First-principles data

At the HSE06 level, Hg3ZnSe3Te [Pmm2] shows a calculated Eg^dir of 0.246 eV. According to HSE06, Sr2TeSeV4O16 [C2/m] (external pressure of 4.5 GPa) has a calculated Eg^dir of 2.224 eV. At the vdW-DF-C09 level, Li2TiCl6 [P-31m] (in the Li2TiBr6 lattice) shows a calculated Eg^dir of 2.116 eV. At the HSE06 level, Cd6ZnS2Se5 [R3m] (-2.4% (0001) biaxial strain) shows a calculated Eg^dir of 1.544 eV. At the r²SCAN level, Ti2GeSiO8 [I-4] shows a calculated Eg^dir of 2.982 eV. According to HSE06, Mg2Zn3SSe4 [R3m] (+3% biaxial strain in the (10-10) plane, other dimensions held) has a calculated Eg^dir of 2.347 eV. At the r2SCAN+D4 level, MgCdSSe [R3m] (-0.75% uniaxial strain along [0001]) shows a calculated Eg^dir of 1.780 eV. According to revM11, K2Au2SeS5 [C2] has a calculated Eg^dir of 7.688 eV. According to r2SCAN+rVV10, C16H12N2O8PtS4 [P-1] (external pressure of 4 GPa) has a calculated Eg^dir of 1.332 eV. According to B3PW91, In2O3 [C2/m] has a calculated Eg^dir of 2.410 eV. Measurements on In2O3 (cubic bixbyite, Ia-3) find a band gap of 2.7 eV (single crystal, photoemission). According to HSE06, ZnZrF6 [P-31c] has a calculated Eg^dir of 8.353 eV. At the AM05 level, SrSi4O9 [C2] shows a calculated Eg^dir of 4.922 eV.